First-principles data

Compound	Space group	observed	Method	Remark	Total magnetic moment per atom [μB per atom]
Ba2SnMnO6	Fm-3m	-	HSE06	not the ground state	0.30
In₂ScTi₅Ag₄	I4/mmm	-	HISS	-	0.80
CrPd₄Au	Pmmm	-	v2-sregTM	-	0.52
L10 FePt	P4/mmm	net moment 1.7 μB/atom	BEEF-vdW	-	1.66